DFT results

Crystal	Space group	Functional	Superconducting temperature by isotropic Eliashberg theory [K]	observed
K8Pb	R-3	isotropic Eliashberg theory in PBEsol	0.0	-
intermetallic Ca2ZrCu4	R-3m, rhombohedral	isotropic Eliashberg theory in PBEsol	0.4	-
SrPd2As2 (strontium palladium arsenide)	I4/mmm, tetragonal	isotropic Eliashberg theory in PBEsol	1.6	superconducting temperature = 0.92 K (from the jump in heat capacity, on a single crystal)
AgMo6S8 Chevrel phase	-	isotropic Eliashberg theory in PBEsol	6.6	superconducting temperature = 8.5 K (Chevrel)
ThMg2	Fd-3m	isotropic Eliashberg theory in PBEsol	1.3	-
NiAs-type TiSb	-	isotropic Eliashberg theory in PBEsol	0.0	-